First-principles data

With PET-MAD-S 1.6+D3(BJ) (machine-learned potential), we obtain for chalcopyrite CdGeAs2 (space group I-42d) an isotropic shear modulus μ (Hill approximation) of 29.58 GPa, an isotropic Young's modulus in the Voigt–Reuss–Hill (VRH) scheme of 76.85 GPa, a C11 of 93.98 GPa, a C12 of 52.28 GPa, a C13 of 50.80 GPa and a C33 of 80.29 GPa. In experiments on it, the shear modulus is 29.5 GPa, the Young's modulus is 74 GPa, the C11 is 94.5 GPa (tetragonal, single crystal, 298 K), the C12 is 60.5 GPa (single crystal), the C13 is 59.7 GPa (tetragonal, single crystal, 298 K) and the C33 is 83.4 GPa (chalcopyrite, single crystal, 290 K, ultrasonic wave velocity).
Calculations on Cs2AgAuO2 (space group Fmmm) with SevenNet-l3i5 (machine-learned potential) yield an isotropic shear modulus μ (Hill approximation) of 8.61 GPa, an isotropic Young's modulus in the Voigt–Reuss–Hill (VRH) scheme of 22.96 GPa, a maximum phonon frequency at Γ (simulation cell) of 503.2 cm-1, a mixing enthalpy with respect to I4/mmm CsAuO and I4/mmm CsAgO of -9.549 meV atom⁻¹, a ν_VRH of 0.333 and a longitudinal sound speed in the polycrystalline material of 2.430 km/s.